First-principles data

Within revTPSS, CrPdO2 in R-3m, rhombohedral is found to have an enthalpy of formation of -1.38 eV atom⁻¹.

lanthanum calcium oxyborate (Ca4LaO(BO3)3) in Cm, monoclinic was studied in LAK, where its rigidity modulus μ of the isotropic aggregate equals 42.6 GPa, its E_iso equals 113 GPa, its Poisson's ratio (polycrystalline average) equals 0.321, its elastic constant C11 equals 164 GPa, its elastic constant C12 equals 72.5 GPa and its elastic constant C13 equals 84.2 GPa.

titanium aluminum carbide 312 MAX phase was studied in BLYP, where its bulk modulus K equals 143 GPa. When it is measured, the bulk modulus is 165 GPa (295 K).

VNaSi2O6 in C2/c, monoclinic was studied in PBE+U, where its bulk modulus K equals 113 GPa. As measured, it has a bulk modulus of 114.7 GPa (single crystal, single-crystal XRD in diamond-anvil cell to 11 GPa).

chalcopyrite copper indium diselenide in I-42d, tetragonal was studied in PBE, where its enthalpy of formation equals -0.44 eV atom⁻¹. When it is measured, the formation enthalpy is -200 kJ/mol.

tetragonal rutile tin dioxide was studied in revPBE, where its bulk modulus K equals 161 GPa. Experiment gives it a bulk modulus of 211.73 GPa (rutile, 298 K, isothermal, Hill average from single-crystal constants, ultrasonic pulse).

Within HSE06, Bi3O4Cl in C2/c, monoclinic is found to have a calculated Eg of 3.72 eV. Measurements on Bi3O4Cl (C2/c) find an optical gap of 2.79 eV (at an unstated temperature, on a powder).

Within PBE, AuI in P42/ncm is found to have a cell volume per atom of 39.1 Å3/atom. Experimentally, it has a volume of 32.48 Å³/atom (diffraction).

Tl2Ba2CaCu2O8 in I4/mmm was studied in PBEsol, where its net magnetization equals 0.00 μB/atom.

L12 AuCu3 in Pm-3m, cubic was studied in AM05, where its longitudinal sound velocity equals 4.42 km s⁻¹, its transverse sound velocity equals 2.14 km s⁻¹ and its Debye temperature equals 303 K. As measured, it has a Debye temperature of 285 K (ordered L1_2, calorimetric).

CrB-type NiZr was studied in r2SCAN+D4, where its cell volume per atom equals 16.4 Å3/atom. In the lab, it shows a volume of 16.65 Å³/atom (diffraction).

orthorhombic thulium orthoferrite was studied in PBE0 (remark: of the electrons alone, at long wavelengths), where its index of refraction equals 2.21 and its birefringence equals 0.0566.

WCl4 in C2/m was studied in MS2, where its cell volume per atom equals 25.9 Å3/atom.

montebrasite (LiAlPO5H) was studied in r²SCAN, where its atomisation energy per atom equals 5.34 eV atom⁻¹.

antifluorite rubidium sulfide was studied in PBE, where its length of lattice vector a equals 7.833 angstrom. Experiment gives Rb2S (Fm-3m) a = 7.65 Å (antifluorite).

Ga2BaSi2O8 in C2/c, monoclinic was studied in PBE0, where its static dielectric constant ε0 equals 7.9. When Ga2BaSi2O8 (phase not stated) is measured, the static permittivity is 7.6 (ceramic, microwave frequency).

Within r2SCAN0, Tl2O in R-3m is found to have a cell volume per atom of 23.5 Å3/atom. Experiment gives Tl2O (R-3m) a volume of 22.51 Å³/atom (diffraction).

Within r²SCAN, B20 chromium monosilicide is found to have a Cr spin moment of 2.04 Bohr magnetons.

Within PET-MAD (a learned potential that was trained on r2SCAN), at its own relaxed structure and not DFT's, tellurantimony (antimony telluride) is found to have an enthalpy of formation of -0.16 eV atom⁻¹. Experimentally, it has a formation enthalpy of -58.9 kJ/mol (at 298 K, by electromotive force measurements).

R-phase bismuth ferrite was studied in BEEF-vdW, where its Fe spin moment equals 3.57 Bohr magnetons. Measurements on it find an ordered moment of 4.11 μB (rhombohedrally distorted perovskite, single crystal, for Fe).

orthorhombic silicon phosphide was studied in PBE0, where its calculated Eg equals 3.07 eV. Experiment gives it a band gap of 1.71 eV.

Within PBE, BSb in F-43m is found to have a length of lattice vector a of 5.272 angstrom.

Within rVV10, CdCu2SiS4 in Pmn21, orthorhombic is found to have an enthalpy of formation of -0.55 eV atom⁻¹.

Within r2SCAN+D4, barium-I is found to have a cell volume per atom of 64.2 Å3/atom. Experiment gives Ba (Im-3m) a volume of 63.44 Å³/atom (300 K, diffraction).

Within HSEsol, ilmenite NiTiO3 in R-3 (remark: the highest of several in any direction) is found to have an ωLO(q → 0) of 804 cm-1.

rock-salt CoO in Fm-3m was studied in vdW-DF3-opt2 (remark: without LO-TO splitting), where its highest-frequency Γ mode without LO–TO splitting equals 374 cm-1. In the lab, it shows a highest zone-centre phonon of 336 cm⁻¹ (at room temperature, by infrared reflectivity, on a single crystal).

MnKCs2F6 in Fm-3m, cubic was studied in rVV10, where its enthalpy of formation equals -2.89 eV atom⁻¹.

SrHI3O9 in P21/c, monoclinic was studied in revPBE (remark: it relaxed far from the starting structure), where its length of lattice vector a equals 7.453 angstrom, its lattice constant b equals 17.117 angstrom, its c-axis length equals 7.749 angstrom and its unit cell parameter beta equals 91.82 degrees.

Within HSE06, HoPO4 in I41/amd (remark: the highest polar mode's) is found to have a zone-center TO phonon frequency of 1076 cm-1.

Within rev-vdW-DF2, Y-124 (Ba2YCu4O8) in Cmmm, orthorhombic is found to have a length of lattice vector a of 3.890 angstrom, a lattice constant b of 27.043 angstrom and a c-axis length of 3.844 angstrom. Experiment gives it a = 3.869, b = 27.201, c = 3.839 Å (diffraction, on the paper's own axes).

Within HSE06+D3, AlNbNi2 in Fm-3m, cubic is found to have a length of lattice vector a of 5.854 angstrom. In the lab, it shows a = 5.974 Å (Cu2MnAl type).

CaCu5-type lanthanum pentanickel was studied in AM05, where its length of lattice vector a equals 4.909 angstrom and its c-axis length equals 3.920 angstrom. In the lab, it shows a = 5.023, c = 3.983 Å (CaCu5 type).